DFT results

| Compound | Symmetry | System | Functional | Remark | Result | lab value |
|---|---|---|---|---|---|---|
| W2AuAl5 | P4/mmm | +1.5% biaxial strain in the (001) plane | EAM (force field) | - | atomic volume 17.1 A^3/atom | - |
| GaTe | - | two-dimensional structure, +1% equibiaxial in-plane strain | PBE0@PBE | - | calculated energy band gap 2.74 eV | - |
| AgPtAu2 | P-6m2 | - | LDA (VWN) | - | density of states within about 0.2 eV of the Fermi energy 0.342 states/eV per atom | - |
| WSeTe | #164 | P-3m1 ordering, 25% unlike pairs | optB86b-vdW | doubtful: it includes the strain energy of another functional's geometry | ΔE relative to the P63mc configuration 4.505 meV/atom | - |
| RbMoIn$_{2}$F$_{6}$ | #225 | - | r²SCAN | - | largest local magnetic moment (spin contribution) 2.559 Bohr magnetons | - |
| C$_{3}$Si$_{5}$ | #160 | - | PBE | - | enthalpy of formation 0.16 eV/atom | - |
| Cu$_{2}$HgPbTe$_{4}$ | #121 | - | PET-MAD-S 1.6 (machine-learned potential) | without LO-TO splitting | ω$_{max}$(Γ) 169 cm-1 | - |
| wurtzite CdTe | P63mc | -0.5% biaxial strain in the (0001) plane | Stillinger-Weber (force field) | - | atomic volume 33.8 A^3/atom | unstrained CdTe (F-43m): volume = 34.01 Å³/atom (diffraction) |